DFT results

[DFT (r2SCAN)] Fe4Co5 (space group I4/mmm) (remark: doubtful: it relaxed to a cell whose proportions differ from the given one's by over 8%; without LO-TO splitting): highest Γ-point phonon frequency = 281 cm⁻¹
[hybrid DFT (HSE06)] CdAg (space group R-3m, rhombohedral): electronic DOS in a window of about ±0.2 eV centered on the Fermi energy = 0.249 states/eV per atom
[SevenNet-0 (machine-learned potential)] PdAuAgIn (space group I-4m2, tetragonal), (100) in-plane biaxial strain of -3.6%, no out-of-plane cell relaxation: lowest q = 0 optical phonon frequency ν_opt (minus sign if imaginary) = 91.72 cm⁻¹
[DFT (PBEsol)] Zr2Mo2C3Si (space group Imm2, orthorhombic) (remark: without LO-TO splitting): highest Γ-point phonon frequency = 608 cm⁻¹
[hybrid DFT (HSE06)] Ba3CaTa2O9 (space group P-3m1, trigonal), sheared by +3% between the [1-100] and [11-20] axes: calculated VBM–CBM gap = 4.79 eV
[DFT (r2SCAN)] IrPt5 (space group P4/mmm, tetragonal): electronic DOS in a window of about ±0.4 eV centered on the Fermi energy = 1.371 states/eV per atom, maximum phonon frequency at Γ (simulation cell) = 190.0 cm⁻¹
[DFT (PBEsol)] SrAuGa3 (space group I4mm, tetragonal): bulk modulus B = 69 GPa
[PET-OMat-S (machine-learned potential)] Sn7S2Se2Te3 (space group R-3m, rhombohedral): lowest q = 0 optical phonon frequency ν_opt (minus sign if imaginary) = -50.98 cm⁻¹
[PET-OMAD-S (machine-learned potential)] Mg2SrO3 (space group P-3m1, trigonal) (remark: without LO-TO splitting): highest Γ-point phonon frequency = 576 cm⁻¹
[hybrid DFT (HSE06)] LaAuN (space group P4/nmm): lowest q = 0 optical phonon frequency ν_opt (minus sign if imaginary) = 67.72 cm⁻¹
[HSE03+SOC] TiCuZnAl (space group F-43m, cubic): electronic DOS in a window of about ±0.2 eV centered on the Fermi energy = 0.385 states/eV per atom, mean magnitude of the group velocity on the Fermi surface = 4.396 10⁵ m/s
[DFT (PBEsol)] LiN3 (space group I4/mcm, tetragonal): harmonic mean of the directional hole effective masses = 1.281 m₀
[r²SCAN+D3(BJ)-ATM] 2H-ScCuO2: static dielectric constant = 12.3
[DFT (PBEsol)] YCo2Zn (space group R3m, rhombohedral): electronic DOS in a window of about ±0.2 eV centered on the Fermi energy = 1.016 states/eV per atom, mean magnitude of the group velocity on the Fermi surface = 2.315 10⁵ m/s, DOS spin polarization near E_F = -36.91 %, G_VRH = 47.17 GPa, VRH-averaged elastic modulus E = 122.5 GPa, single-crystal elastic constant C11 = 204.2 GPa
[vdW-DF2] ScSbNi2O6 (space group R3), -1% biaxial strain in the (11-20) plane (remark: not the ground state): largest local magnetic moment (spin contribution) = 1.581 Bohr magnetons [measured: unstrained ScSbNi2O6 (R3): ordered moment 1.72 μB (for Ni, 4 K, neutron powder diffraction)]
[DFT (PBEsol)] Ir2AgAuSn8 (space group I4/mmm, tetragonal), sheared by +6.75% between the [001] and [100] axes (remark: without LO-TO splitting): highest Γ-point phonon frequency = 169 cm⁻¹